* Nb$_5$SeO in Cmmm, No. 65: rVV10 density of states within about 0.4 eV of the Fermi level 0.757 states/eV per atom
* In$_4$N$_2$PSb in Amm2, No. 38, S$_\text{Sb}$ center, substituted fraction x = 1/4: DFT (r2SCAN) density of states within about 0.4 eV of the Fermi level 0.125 states/eV per atom
* Rh$_2$AgZn$_3$ (101) surface in P4/mmm, No. 123, t$_{film}$ = 11.5 Å: DFT (r2SCAN) surface energy 1.81 J/m2
* BaSr$_2$Zn in P4mm, No. 99: DFT (PBEsol) (remark: without LO-TO splitting) top optical phonon 108 cm-1
* FeCo4Pt in P6/mmm, (10-10) surface, 6.9 Å film: DFT (PBEsol) surface energy 2.57 J/m2
* KTlCdSnTe$_4$ (010) surface in I222, No. 23, t$_{film}$ = 8.4 Å: DFT (PBEsol) surface energy 0.19 J/m2
* CaN$_6$ in Fddd, No. 70, Se$_\text{N}$ center (2-fold site), substituted fraction x = 1/36: PBEsol+D3(BJ) net spin moment of the cell 1 μB, largest spin moment on one atom 0.270 μB
* TiSnSe$_2$Te$_2$ in P2/m, No. 10, freestanding sheet, layer count 1: r2SCAN+D3(BJ) cleavage energy 0.35 J/m2
* CdCN2 in R-3m, (11-20) surface, 12.3 Å film: hybrid DFT (HSE06) electron affinity 2.24 eV
* PdNiGeSi (100) surface in Pmn2$_1$, No. 31, t$_{film}$ = 8.3 Å: DFT (PBEsol) work function 4.67 eV
* V$_4$ZnC$_2$S in P-6m2, No. 187, Zn$_\text{C}^{×}$ center, relative to the pure elements, supercell of 32 atoms: hybrid DFT (HSE06) (remark: doubtful: it includes the strain energy of another functional's geometry) defect formation energy 4.96 eV
* Si2CSn in Fmm2, (100) surface, 12.8 Å film: vdW-DF2 ionization energy 5.04 eV
* MnSe in R-3m, No. 166, V$_\text{Se}^{×}$ center (site 1 of 2), supercell size: 24 atoms: HSEsol (remark: not the ground state) net spin moment of the cell 55.97 μB, largest spin moment on one atom 4.606 μB
* Sn2S3Se, sheet: r2SCAN+D3(BJ)-ATM ionization energy 6.81 eV
* Lu$_2$SnTe in I-42d, No. 122: DFT (r2SCAN) volume 39.5 Å³/atom
* Pt$_2$Cu$_3$ in C2/m, No. 12, Zn$_\text{Pt}$ center, substituted fraction x = 1/12: HSE03 density of states within about 0.4 eV of the Fermi level 0.343 states/eV per atom
* TaFe in Pm-3m, neutral Ta vacancy, 32-atom cell: DFT (PBEsol) density of states within about 0.4 eV of the Fermi level 0.815 states/eV per atom, spin polarisation near the Fermi level 49.59 %, net spin moment of the cell 10.56 μB, largest spin moment on one atom 1.034 μB
* Zn$_5$S$_2$Se$_3$ in Cm, No. 8, Cu$_\text{Zn}$ center (site 3 of 3), substituted fraction x = 1/15: DD-RSH-CAM (remark: doubtful: the run may have ended in a false, metastable or unconverged electronic or spin state) calculated widest gap near the Fermi level 2.412 eV, calculated gap between filled and empty levels 0.000 eV, net spin moment of the cell 0.000 μB, largest spin moment on one atom 0.028 μB; vs experiment: ZnS0.4Se0.6 (alloy, F-43m): band gap 2.83 eV (film, optical transmittance)
* Sn$_5$Se$_5$S (100) surface in C2/m, No. 12, t$_{film}$ = 6.1 Å: r2SCAN+SOC density of states within about 0.2 eV of the Fermi level 0.425 states/eV per atom
* TiTa4Mo5 in P4/mmm, (110) surface, 4.5 Å film: HISS (remark: doubtful) density of states within about 0.2 eV of the Fermi level 0.939 states/eV per atom
* La$_2$SbTe$_3$ in P4/nmm, No. 129: sX-LDA calculated band gap 0.00 eV
* CaMgAl (10-10) surface in P-62m, No. 189, t$_{film}$ = 20.3 Å: WC calculated band gap 0.00 eV
* Mg3Rh2Zn4 in C2/m, (100) surface, 16.6 Å film: HSE12s (remark: doubtful: it includes the strain energy of another functional's geometry) surface energy 1.42 J/m2
* CdHgS$_2$ (11-20) surface in P3m1, No. 156, t$_{film}$ = 10.4 Å: hybrid DFT (HSE06) electron affinity 4.21 eV